Computed values

| Crystal | Space group | System | experimental value | Theory | Remark | Result |
|---|---|---|---|---|---|---|
| Ag3Cu3Sn2 | Pmm2, No. 25 | - | - | PET-OMat-S (machine-learned potential) | - | volume 17.1 Å³/atom |
| LiTl2VF6 | C2/c, No. 15 | - | - | r2SCAN | - | magnetic moment 0.00 μB/atom |
| Ruddlesden-Popper Sr2TiO4 | I4/mmm, No. 139 | under 5 GPa | Sr2TiO4 (I4/mmm) at ambient pressure: highest zone-centre phonon = 578 cm⁻¹ (powder, Raman) | PBEsol | without LO-TO splitting | highest zone-center phonon 590 cm-1 |
| MgLaYO4 | I4mm, No. 107 | lattice parameters set to MgLaScO4 values | - | mBJ | - | theoretical smallest direct gap 4.344 eV |
| YAlN2 | R3m, No. 160 | - | - | LAK | - | volume 14.5 Å³/atom |
| Ru2GeSi | Pmn21 | - | - | PBEsol | - | formation energy -0.42 eV/atom |
| MoC | P6_3/mmc, No. 194 | lattice parameters set to MoN values | - | PBEsol | - | density of states within about 0.2 eV of the Fermi level 0.355 states/eV per atom; mean Fermi velocity 4.067 10⁵ m/s |
| GeSi5 | P3m1, No. 156 | under biaxial strain of +2% in the (0001) plane, other dimensions fixed | - | HSE06@PBE | - | theoretical smallest direct gap 1.030 eV |